First-principles data

Within r²SCAN+rVV10, ordered Hg0.5Cd0.5Te [I-42d] is found to have an occupation n_5p per Te atom of 5.0 and a centre of gravity of the occupied Te 5p states with respect to the top of the valence band of -2.22 eV.
Within r2SCAN meta-GGA, Nd3Cu4Sn4 [Immm] is found to have an absorptive part of the interband relative permittivity at 0.5 eV of 29, an absorptive part of the interband relative permittivity at 0.75 eV of 22, an absorptive part of the interband relative permittivity at 1 eV of 19, an absorptive part of the interband relative permittivity at 1.25 eV of 26, an absorptive part of the interband relative permittivity at 1.5 eV of 22 and an absorptive part of the interband relative permittivity at 2 eV of 18.
Within r2SCAN meta-GGA, triiron silicide (Fe3Si) [I4/mmm] is found to have a formation energy from the elements of -0.20 eV per atom. When Fe3Si (Fm-3m) is measured, the formation enthalpy is -94.1 kJ/mol, or -0.244 eV/atom (298 K).
LiSrSeI [R-3m] was studied in r²SCAN+rVV10, where its nearest-neighbour Li–Se distance equals 2.55 Å, its nearest-neighbour Sr–Se distance equals 3.13 Å and its nearest-neighbour Sr–I distance equals 3.23 Å.
Within r2SCAN meta-GGA, Ta12W [R-3m] is found to have an absorptive part ε2 of the interband dielectric function averaged from 800 to 2500 nm of 44.
Within r2SCAN meta-GGA, ordered W0.5Mo0.5NiP2 [P-6m2] is found to have an average Bader volume of W of 13.9 Å3, an average Bader volume of Mo of 13.6 Å3, an average Bader volume of Ni of 9.8 Å3 and an average Bader volume of P of 15.0 Å3.
Within HSE06 hybrid DFT, Li6FeH8 [Fm-3m] is found to have a calculated lowest direct bandgap of 3.11 eV and a calculated band gap including spin-orbit coupling of 3.11 eV.
Nb3In [Pm-3n] was studied in r2SCAN meta-GGA (remark: elastically unstable), where its C11 equals 237 GPa, its C12 equals 123 GPa and its C44 equals -7.2 GPa.
Within r2SCAN meta-GGA, GdY2Mg3HgAl2 [Amm2] is found to have an electric field gradient (EFG) Vzz at aluminum nuclei of -1.34 ×10²¹ V/m², an EFG asymmetry (Al) of 0.08, a size of the Al NMR quadrupolar coupling CQ of 4.75 MHz and a highest NQR transition frequency for Al of 1.42 MHz.
Within r²SCAN shifted to the HSE06 gap, B-type Sc2O3 [C2/m] is found to have a refractive index extrapolated to infinite wavelength of 2.05, a high-frequency dielectric constant of 4.22, a refractive index at a wavelength of 589 nm of 2.09, a long-wavelength birefringence of 0.049, a Δn(589 nm) of 0.053 and an Abbe number Vd of 39. Experimentally, Sc2O3 (Ia-3) has a refractive index of 1.99 and an electronic permittivity of 4 (square of refractive index).
Pb2(C2O4)Cl2 [C2/m] was studied in r2SCAN meta-GGA, where its average QTAIM charge of Pb equals 1.47 e, its average QTAIM charge of C equals 1.75 e, its average QTAIM charge of O equals -1.26 e and its average QTAIM charge of Cl equals -0.71 e.
MnTaS4 [Pmn21] was studied in r²SCAN+rVV10, where its C11 equals 154 GPa, its C12 equals 21.1 GPa, its C13 equals 11.7 GPa, its C22 equals 140 GPa, its C23 equals 12.5 GPa and its C33 equals 42.3 GPa.
T′-La2CuO4 [I4/mmm] was studied in r2SCAN meta-GGA, where its magnetic moment equals 0.00 Bohr magnetons per atom.
HfTi2S [Cmcm] was studied in r2SCAN meta-GGA, where its unscreened Drude plasma energy equals 2.65 eV, its minimum unscreened plasma energy over polarizations equals 2.48 eV, its lowest bulk plasmon energy equals 20.28 eV, its solar energy absorption of an opaque layer equals 44 %, its daylight transmittance of a 10 nm film equals 23 % and its width of the photon-energy range with hyperbolic dispersion equals 0.00 eV.
Co3Rh2 [Immm] was studied in r2SCAN meta-GGA, where its plasma frequency equals 6.05 eV, its rms band velocity at the Fermi level equals 5.01 ×10⁵ m/s, its product of electrical resistivity ρ and carrier mean free path λ equals 8.16 ×10⁻¹⁶ Ω m², its ħω_p,min equals 5.33 eV, its ωp,max equals 6.66 eV and its ρ × λ (best axis) equals 6.35 ×10⁻¹⁶ Ω m².
Sr2MnSnO6 [P4/mmm] was studied in r²SCAN+U, where its formation energy from the elements equals -2.50 eV per atom.
FeNi [Pmmn] was studied in r2SCAN meta-GGA, where its magnetic moment equals 1.77 Bohr magnetons per atom. When Fe0.5Ni0.5 (alloy, Fm-3m) is measured, the saturation moment per atom is 1.69 μB (experimental value quoted from Swartzendruber et al.).
BaFe2Ga3 [Cmcm] was studied in r2SCAN meta-GGA, where its occupation n_4p per Ga atom equals 2.6 and its DOS-weighted average of E − EF over occupied Ga 4p states equals -3.11 eV.
Within r²SCAN+U+rVV10, Tl2MnGeBr6 [R-3] is found to have an average volume per atom of 30.2 Å^3/atom.
RbBi3S5 [Pnma] was studied in r²SCAN shifted to the HSE06 gap + spin-orbit coupling, where its na(589 nm) equals 3.75, its refractive index along the b axis at 589 nm equals 4.25 and its c-axis refractive index at 589 nm equals 4.04.
C10H20CuN2O6 [P21/c] was studied in r²SCAN+rVV10, where its site-resolved magnetic moment (Cu) equals 0.67 μ_B.
Within r2SCAN meta-GGA, Ca3Au2Zn2As4 [P-3m1] (remark: metallic, and in good metals electrons carry most of the heat) is found to have a B/G of 1.93, a longitudinal speed of sound of 4.19 km s⁻¹, a shear sound velocity of 2.32 km s⁻¹, a Debye sound velocity vD of 2.58 km s⁻¹, a θD of 275 K and a minimal lattice thermal conductivity (k_min) of 0.63 W/mK.
Fe2RhPt [P4/mmm] was studied in r2SCAN meta-GGA, where its occupation n_3d per Fe atom equals 6.4, its DOS-weighted average of E − EF over occupied Fe 3d states equals -3.78 eV, its occupation n_4d per Rh atom equals 8.4, its DOS-weighted average of E − EF over occupied Rh 4d states equals -3.03 eV, its occupation n_5d per Pt atom equals 9.0 and its DOS-weighted average of E − EF over occupied Pt 5d states equals -4.04 eV.
Cs2KCrF6 [Fm-3m] was studied in HSE06 hybrid DFT, where its calculated bandgap equals 5.95 eV.